YPtGa(10-10) slab (space group P-62m, #189), slab thickness = 6.3 Å
functional: PBEsol
calculated Eg: 0.00 eV

MoSi2-type Hf2Cu(001) slab, slab thickness = 16.5 Å
functional: r2SCAN
calculated Eg: 0.00 eV

SrMg2N2(11-20) slab (space group P-3m1, #164), slab thickness = 3.6 Å
functional: HSE06
calculated Eg: 1.27 eV

Zr3C2N (space group P6322, #182)
functional: r2SCAN
calculated Eg: 0.00 eV

LiAlPI (space group R3m), (11-20) surface, 6.3 Å film
functional: LDA
remark: doubtful: the cells may differ in a second way, such as a distortion that only some of them made, so their differences needn't come from the stated change
calculated Eg: 1.36 eV

In2SeS (space group P63mc), sheet, 3 layers
functional: PBE+D3(BJ)
calculated Eg: 0.95 eV

Cd2SSe (space group P3m1, #156)
functional: HSE06@PBE
calculated Eg: 1.60 eV

TaVO5 (space group P21/m), (010) surface, 9.3 Å film
functional: PBEsol
calculated Eg: 1.08 eV

MgZnO2(010) slab (space group C2/m, #12), slab thickness = 7.6 Å
functional: HSE06@PBE
calculated Eg: 2.45 eV
experimental value: Mg0.5Zn0.5O (alloy): band gap = 4.5 eV (film, metastable solid solution)

K3P(0001) slab (space group P63/mmc, #194), slab thickness = 10.1 Å
functional: HSE06@PBE
calculated Eg: 0.80 eV

CdZnP2S6 (space group C2), sheet, 1 layer
functional: LDA
calculated Eg: 2.05 eV

CsNiCl3 (space group P63/mmc, #194)
functional: PBE
calculated Eg: 1.27 eV
experimental value: optical gap = 3.51 eV (powder, diffuse reflectance)